Calculated properties

[rev-vdW-DF2] trigonal C₅Ge₂Pb₅ [P3m1, No. 156]: density of states within about 0.4 eV of the Fermi level = 0.381 states/eV per atom
[WC] hexagonal CdSe [P6̄m2, No. 187]: density of states within about 0.4 eV of the Fermi level = 0.349 states/eV per atom
[r²SCAN] orthorhombic Al₈CuIr₂Ni [C222, No. 21]: density of states within about 0.4 eV of the Fermi level = 0.394 states/eV per atom
[revPBE] AuCu5Sn6 [P-3m1], +3% biaxial strain in the (10-10) plane: density of states within about 0.4 eV of the Fermi level = 0.338 states/eV per atom
[rev-vdW-DF2] monoclinic C₅GeSi₄Sn₂ [Cm, No. 8]: density of states within about 0.4 eV of the Fermi level = 0.110 states/eV per atom
[WC] orthorhombic HfSe₈Si₂Zr [Pmm2, No. 25], at 7.5 GPa: density of states within about 0.4 eV of the Fermi level = 0.270 states/eV per atom
[PW91] hexagonal MoN₂W [P6̄m2, No. 187], P6̄m2 ordering, 6% unlike pairs: density of states within about 0.4 eV of the Fermi level = 0.460 states/eV per atom
[rSCAN] rhombohedral Al₄C₅HfZr [R3m, No. 160]: density of states within about 0.4 eV of the Fermi level = 0.140 states/eV per atom
[r²SCAN+rVV10] monoclinic NaO₂V [C2/m, No. 12], +1.6% (100) biaxial strain: density of states within about 0.4 eV of the Fermi level = 0.433 states/eV per atom, largest spin moment on one atom = 1.747 μB, energy relative to the unstrained cell = 4.678 meV/atom, mean in-plane stress, positive in tension = 4.265 GPa [measured: unstrained NaO2V (C2/m): ordered moment = 0.98 μB (powder, for V)]
[PBE] tetragonal Fe₂PdRu [P4/mmm, No. 123], at 6 GPa (remark: doubtful): density of states within about 0.4 eV of the Fermi level = 1.254 states/eV per atom, largest spin moment on one atom = 2.745 μB
[LDA] monoclinic MoTe₈W₃ [Pm, No. 6], ε_[001] = +2.25%, uniaxial: density of states within about 0.4 eV of the Fermi level = 0.310 states/eV per atom
[SCAN] trigonal C₃NbTaTi [P3m1, No. 156]: density of states within about 0.4 eV of the Fermi level = 0.301 states/eV per atom